r2SCAN+D3(BJ)-ATM predicts that RhPtZnIn in Pmmm has a density of states within about 0.2 eV of the Fermi level of 0.247 states/eV per atom and a mean Fermi velocity of 6.610 10⁵ m/s.

SevenNet-l3i5 (machine-learned potential) predicts that cubic TiV4W in F-43m ((001) biaxial strain, ε∥ = +2%, ε⊥ = 0) (remark: without LO-TO splitting) has a highest zone-center phonon of 242 cm⁻¹.

DFT-HSE06 predicts that monoclinic Pb2MgSnS4 in P2/m has a formation energy of -0.7 eV per atom.

DFT-r2SCAN predicts that hexagonal YPdP in P63/mmc has a lattice constant a of 4.147 Å, a lattice constant c of 7.571 Å, a density of 6.666 g/cm³, a mean distance to the nearest neighbour of 2.613 Å, a shortest distance from Pd to its first shell of neighbours of 2.394 Å and a longest distance from Pd to its first shell of neighbours of 2.394 Å.

MACE-MPA-0 (machine-learned potential) gives CaZr2SeO8 in Cmmm a bulk modulus of 159 GPa.

DFT (LDA) predicts that tetragonal Cs4Ca4SbPAs2 in I4mm has a volume of 35 Å³ per atom.

r2SCAN+SOC predicts that Ta3NbW2 in P4/mmm has a density of states within about 0.2 eV of the Fermi level of 0.944 states/eV per atom.

DFT-HSE06 gives orthorhombic Pd5Mg in Cmmm a formation energy of -0.4 eV per atom.

DFT-PBEsol predicts that orthorhombic PtCuAl in Imm2 has a bulk modulus of 188 GPa.

AM05 predicts that triclinic copper(II) tungstate (remark: not the ground state; doubtful: the run may have ended in a false, metastable or unconverged electronic or spin state) has a theoretical band gap of 0.0 eV. In the lab, it shows a band gap of 2.3 eV (triclinic, wolframite-related, 300 K, optical absorption).

DFT-PBEsol gives Fr4Br3I in Cmmm a formation energy of -1.8 eV per atom.

MACE-MPA-0 (machine-learned potential) gives orthorhombic KLaTi2O6 in Imm2 a lowest optical phonon at the zone centre (negative if imaginary) of -93.41 cm⁻¹.

r2SCAN-L predicts that tetragonal BaPd2P2 in P4/mmm has a theoretical band gap of 0.0 eV.

PET-MAD-S 1.6 (machine-learned potential) gives tetragonal MgLa4Ga in P4/mmm a lowest optical phonon at the zone centre (negative if imaginary) of 47.92 cm⁻¹.

DFT-r2SCAN predicts that rhombohedral ordered Sn2.5Si1.5C in R3m has a formation energy of 0.8 eV per atom.

DFT (LDA) gives orthorhombic In5NP3As in Imm2 (under uniaxial strain of -3% in the [100] direction) a theoretical band gap of 0.0 eV.